DFT results

| formula | space group | functional | remark | result | experiment |
|---|---|---|---|---|---|
| chromium(III) oxychloride | Pmmn | r2SCAN0 | - | unit-cell parameter a 3.183 Å; unit-cell parameter b 3.847 Å; c-axis lattice parameter 8.038 Å | a = 3.179 Å (on the paper's own axes) |
| zircon-type holmium orthovanadate | - | r²SCAN | - | isotropic modulus of rigidity 55.0 GPa; orientation-averaged Young's modulus 147 GPa; isotropic Poisson's ratio 0.333; second-order elastic constant C11 264 GPa; second-order elastic constant C12 54.0 GPa; second-order elastic constant C13 93.7 GPa | C11 246.4 GPa |
| NaMgF3 | Pnma | vdW-DF3-opt2 | - | unit-cell parameter a 5.517 Å; unit-cell parameter b 7.671 Å; c-axis lattice parameter 5.352 Å | a = 5.487, b = 7.666, c = 5.361 Å (diffraction, on the paper's own axes) |
| Mn2BaSb2 | I4/mmm | r2SCAN+rVV10 | in its own antiferromagnetic order | magnetic moment 0.00 Bohr magnetons per atom | - |
| TbVO4 | I41/amd | HSE06 | 4f levels left out | theoretical energy gap 4.59 eV | - |
| BaDy2CuO5 | Pnma | r2SCAN0 | - | unit-cell parameter a 12.104 Å; unit-cell parameter b 5.632 Å; c-axis lattice parameter 7.100 Å | a = 12.206, b = 5.673, c = 7.136 Å (diffraction, on the paper's own axes) |
| ferberite (FeWO4) | P2/c | MS2 | - | magnetic moment 0.00 Bohr magnetons per atom | - |
| K3Cu3Th2S7 | Cmcm | HSE06 | - | volume 24.0 A^3/atom | K3Cu3Th2S7 (Pbcn): volume 23.32 Å³/atom (273 K, diffraction) |